Simulation summary

- PbRuO3 (Pm-3m): PBEsol volume 12.1 Å³/atom
- BaTiO3 (Amm2), (100) plane strained biaxially by -1.2%: GW (G0W0 from PBEsol) calculated smallest direct gap 4.340 eV [measured: unstrained BaTiO3 (tetragonal, P4mm): smallest direct gap = 3.05 eV (single crystal, 298 K, from k^2 extrapolation, optical absorption edge)]
- ordered Si0.5Ge0.5 (P3m1), (0001)-plane biaxial strain: +1.6%, cell clamped out of plane: PBE calculated band gap 0.19 eV [measured: Si0.5Ge0.5 (alloy, amorphous): optical gap = 1.45 eV (film, hydrogenated a-Si,Ge:H, about 50 at.% Ge, glow discharge, Tauc plot)]
- HfGeSiO6 (P2): PBE mean distance from the Hf site to its 4 nearest neighbours 1.939 Å
- SnS2, 2D sheet, +3% equibiaxial in-plane strain: PBE+D3(BJ) ionization potential 6.95 eV
- B2 TaRu: LDA volume 15.2 Å³/atom [measured: volume = 16.19 Å³/atom (diffraction)]
- CrN (I4/mmm): PBEsol largest spin moment on one atom 2.176 μB [measured: CrN (phase not stated): ordered moment = 2.36 μB (for Cr, 4.2 K, low-temperature distorted phase, neutron diffraction)]
- ordered Hg0.5Zn0.5S (P3m1): PET-MAD-S 1.6 (machine-learned potential) volume 22.7 Å³/atom
- ZrAlC2 (P4/mmm): PBE formation energy -0.02 eV/atom
- CuPt-ordered Ga2AsSb (R3m): PBE density 5.175 g/cm³, mean distance to the nearest neighbour 2.549 Å, lattice constant a 4.240 Å, mean distance from the Ga site to its 4 nearest neighbours 2.598 Å
- ordered Sn0.25Si0.25Ge0.5 (Pmm2): PET-MAD-S 1.6 (machine-learned potential) volume 25.1 Å³/atom
- YAlN2 (P3m1): PBE volume 14.4 Å³/atom
- MnCoNi6 (Pmm2), +3% uniaxial strain parallel to [001]: PBE calculated band gap 0.00 eV
- ordered PbS0.5Se0.5 (Amm2): rSCAN calculated band gap 1.06 eV [measured: PbS0.5Se0.5 (alloy, Fm-3m): band gap = 0.33 eV (300 K)]
- 2H-BaMnO3 (P63/mmc), at a pressure of 4.5 GPa: PBE (remark: not the ground state) magnetic moment 0.60 μB/atom
- ordered Ta0.2Nb0.8N (R-3m), at a pressure of 12 GPa: TPSS (remark: doubtful) density of states within about 0.2 eV of the Fermi level 0.399 states/eV per atom
- HfMo2N3 (Cm): PET-MAD-S 1.6 (machine-learned potential) shear modulus (Hill average) 151.0 GPa, Young's modulus (Hill average) 381.4 GPa, energy relative to the C2/m order with 33% unlike pairs -19.10 meV/atom, Poisson's ratio (Hill average) 0.263, longitudinal speed of sound in a polycrystal 6.643 km/s, transverse speed of sound in a polycrystal 3.766 km/s
- LuFe2O4 (R-3m), FM state: r2SCAN density of states within about 0.2 eV of the Fermi level 0.383 states/eV per atom, spin polarisation near the Fermi level -100 %, largest spin moment on one atom 3.624 μB
- TiNbO4 (Cmmm): PET-OMat-S (machine-learned potential) volume 11.5 Å³/atom
- ordered Ge0.25Si0.75 (P2/m): PET-OMAD-S (machine-learned potential) volume 20.6 Å³/atom
- CoPt3GeSi3 (Pm): r2SCAN density of states within about 0.2 eV of the Fermi level 0.283 states/eV per atom
- C, 2D sheet: PBE (remark: without LO-TO splitting) highest zone-center phonon 1568 cm-1
- ordered AlSe0.75S0.25 (P3m1), (0001)-plane biaxial strain: -1.5%, cell clamped out of plane: PET-OMAD-S+D3(BJ) (machine-learned potential) (remark: without LO-TO splitting) highest zone-center phonon 479 cm-1
- Mn3FeP4 (Pm): PBE volume 11.8 Å³/atom